According to PET-OMat-S (machine-learned potential), Pt7Zn (Fm-3m) has a formation energy of -0.2 eV per atom.

Experiment gives KSnAs (P63mc) a volume of 31.21 Å³/atom (diffraction). At the MS2 level, KSnAs (potassium tin arsenide) (R3m) shows a volume of 31 Å³ per atom.